First-principles data

wurtzite InSb (P6₃mc), +1.5% uniaxial strain along [0001] by r2SCAN+D4+SOC → mean atomic volume 35.1 Å^3/atom; vs lab value: unstrained InSb (F-43m): volume = 34.12 Å³/atom (diffraction)
BaVF₆ (R3̄m) by AM05 → mean atomic volume 14.2 Å^3/atom
Ag₃Au₅ (Amm2) by EAM (force field) → mean atomic volume 16.9 Å^3/atom
ordered Hg₀.₅Zn₀.₅Se (I4̄2d), at 4.5 GPa by HISS → mean atomic volume 24.0 Å^3/atom
SnHf₂SiO₈ (C2/m) by PBEsol → mean atomic volume 11.1 Å^3/atom
TaN (Cmcm) by OFR2 → mean atomic volume 10.7 Å^3/atom; vs lab value: TaN (P6/mmm): volume = 11.28 Å³/atom (diffraction)
CoNi₂Ga₃ (P4/mmm) by r2SCAN+rVV10 → mean atomic volume 11.7 Å^3/atom
ScZr₃Al₂ (P4̄m2) by MS0 → mean atomic volume 21.5 Å^3/atom